DFT results

Compound	Space group	experiment	Functional	Formation energy per atom [eV atom⁻¹]
LiInZrBr6	P-31c	-	r²SCAN+rVV10	-1.42
NaCeClF4	C2/m	-	r²SCAN	-3.39
CsNaAsH	P3m1	-	r²SCAN+rVV10	-0.47
NaBi$_{3}$O$_{4}$Cl$_{2}$	Amm2	-	r²SCAN	-1.52
selenium	Cc	Se (P21/c): formation enthalpy = 2.151 kJ/mol (0 K, evaluated calorimetry)	r²SCAN+rVV10	0.10
C6H4AgN3O3	#14	-	r²SCAN+rVV10	-0.02
Ba5Sr2Au4	C2/m	-	r²SCAN	-0.59
CsEuHgSe3	Cmcm	-	r²SCAN+rVV10	-1.31
γ-manganese selenide	-	MnSe (Fm-3m): formation enthalpy = -178 kJ/mol	r²SCAN	-0.94
Sr$_{2}$InSi$_{2}$	Cmmm	-	r²SCAN	-0.48
CaNi$_{4}$Cu$_{8}$	I4/mmm	-	r²SCAN	-0.02
NiIr$_{3}$Si$_{2}$	P$\bar{4}$m2	-	r²SCAN	-0.54